{"formula": "Ca2FeTaO6", "sg": "R-3", "xc": "the learned potential PET-OMATPES, at its own relaxed structure and not DFT's", "volume in a learned potential, at its own relaxed structure [Å³ per atom]": 11.38, "formation energy in a learned potential, at its own relaxed structures [eV per atom]": -2.923, "energy above rivals in a learned potential, at its own relaxed structures [meV per atom]": 17}
{"formula": "Cs2Pr2Mg4Bi7", "sg": "R-3m", "xc": "the learned potential PET-OMat, at its own relaxed structure and not DFT's", "volume in a learned potential, at its own relaxed structure [Å³ per atom]": 37.74, "formation energy in a learned potential, at its own relaxed structures [eV per atom]": -0.449, "energy above rivals in a learned potential, at its own relaxed structures [meV per atom]": 47}
{"formula": "MnInPb", "sg": "P4/nmm", "xc": "the learned potential PET-OMATPES, at its own relaxed structure and not DFT's", "volume in a learned potential, at its own relaxed structure [Å³ per atom]": 24.13, "formation energy in a learned potential, at its own relaxed structures [eV per atom]": -0.021, "energy above rivals in a learned potential, at its own relaxed structures [meV per atom]": 55}
{"formula": "LiBeN", "sg": "Pna21", "xc": "the learned potential PET-MAD, at its own relaxed structure and not DFT's", "volume in a learned potential, at its own relaxed structure [Å³ per atom]": 7.45, "formation energy in a learned potential, at its own relaxed structures [eV per atom]": -0.855, "energy above rivals in a learned potential, at its own relaxed structures [meV per atom]": 148, "measured": "LiBeN (P21/c): volume = 8.58 Å³/atom (diffraction)"}
{"formula": "CuMgO2", "sg": "C2/m", "xc": "the learned potential PET-MAD, at its own relaxed structure and not DFT's", "volume in a learned potential, at its own relaxed structure [Å³ per atom]": 9.76, "formation energy in a learned potential, at its own relaxed structures [eV per atom]": -1.737, "energy above rivals in a learned potential, at its own relaxed structures [meV per atom]": 115}
{"formula": "GdW2BeB5", "sg": "P63/mmc", "xc": "the learned potential PET-OMATPES, at its own relaxed structure and not DFT's", "volume in a learned potential, at its own relaxed structure [Å³ per atom]": 9.90, "formation energy in a learned potential, at its own relaxed structures [eV per atom]": -0.363, "energy above rivals in a learned potential, at its own relaxed structures [meV per atom]": 174}
{"formula": "TiNiB", "sg": "Pnma", "xc": "the learned potential PET-OMATPES, at its own relaxed structure and not DFT's", "volume in a learned potential, at its own relaxed structure [Å³ per atom]": 10.34, "formation energy in a learned potential, at its own relaxed structures [eV per atom]": -0.694, "energy above rivals in a learned potential, at its own relaxed structures [meV per atom]": 85}
{"formula": "CsCrICl2", "sg": "P4_2/mnm", "xc": "the learned potential PET-OMATPES, at its own relaxed structure and not DFT's", "volume in a learned potential, at its own relaxed structure [Å³ per atom]": 31.76, "formation energy in a learned potential, at its own relaxed structures [eV per atom]": -1.563, "energy above rivals in a learned potential, at its own relaxed structures [meV per atom]": 61}
{"formula": "Gd3InO6", "sg": "C2/m", "xc": "the learned potential PET-OMATPES, at its own relaxed structure and not DFT's", "volume in a learned potential, at its own relaxed structure [Å³ per atom]": 13.97, "formation energy in a learned potential, at its own relaxed structures [eV per atom]": -3.187, "energy above rivals in a learned potential, at its own relaxed structures [meV per atom]": 74}
{"formula": "KAsO3", "sg": "R-3", "xc": "the learned potential PET-MAD, at its own relaxed structure and not DFT's", "volume in a learned potential, at its own relaxed structure [Å³ per atom]": 17.10, "formation energy in a learned potential, at its own relaxed structures [eV per atom]": -1.640, "energy above rivals in a learned potential, at its own relaxed structures [meV per atom]": 33, "measured": "KAsO3 (P21/c): volume = 17.39 Å³/atom (300 K, diffraction)"}
{"formula": "CuPdGeO4", "sg": "Imma", "xc": "the learned potential PET-MAD, at its own relaxed structure and not DFT's", "volume in a learned potential, at its own relaxed structure [Å³ per atom]": 12.46, "formation energy in a learned potential, at its own relaxed structures [eV per atom]": -0.987, "energy above rivals in a learned potential, at its own relaxed structures [meV per atom]": 170}
{"formula": "TbTiNiSb4", "sg": "Pmm2", "xc": "the learned potential PET-OMat, at its own relaxed structure and not DFT's", "volume in a learned potential, at its own relaxed structure [Å³ per atom]": 23.04, "formation energy in a learned potential, at its own relaxed structures [eV per atom]": -0.472, "energy above rivals in a learned potential, at its own relaxed structures [meV per atom]": 104}
{"formula": "GaVMo2O6", "sg": "R-3", "xc": "the learned potential PET-OMATPES, at its own relaxed structure and not DFT's", "volume in a learned potential, at its own relaxed structure [Å³ per atom]": 10.27, "formation energy in a learned potential, at its own relaxed structures [eV per atom]": -2.009, "energy above rivals in a learned potential, at its own relaxed structures [meV per atom]": 92}
{"formula": "ZrVF6", "sg": "Fm-3m", "xc": "the learned potential PET-OMATPES, at its own relaxed structure and not DFT's", "volume in a learned potential, at its own relaxed structure [Å³ per atom]": 16.83, "formation energy in a learned potential, at its own relaxed structures [eV per atom]": -3.670, "energy above rivals in a learned potential, at its own relaxed structures [meV per atom]": 6, "measured": "volume = 16.74 Å³/atom (diffraction)"}
{"formula": "Cs2NaMnF6", "sg": "C2", "xc": "the learned potential PET-OMATPES, at its own relaxed structure and not DFT's", "volume in a learned potential, at its own relaxed structure [Å³ per atom]": 18.08, "formation energy in a learned potential, at its own relaxed structures [eV per atom]": -2.965, "energy above rivals in a learned potential, at its own relaxed structures [meV per atom]": 68}
{"formula": "Hf3Ti2Os3", "sg": "P6_3/mcm", "xc": "the learned potential PET-MAD, at its own relaxed structure and not DFT's", "volume in a learned potential, at its own relaxed structure [Å³ per atom]": 17.25, "formation energy in a learned potential, at its own relaxed structures [eV per atom]": -0.539, "energy above rivals in a learned potential, at its own relaxed structures [meV per atom]": 81}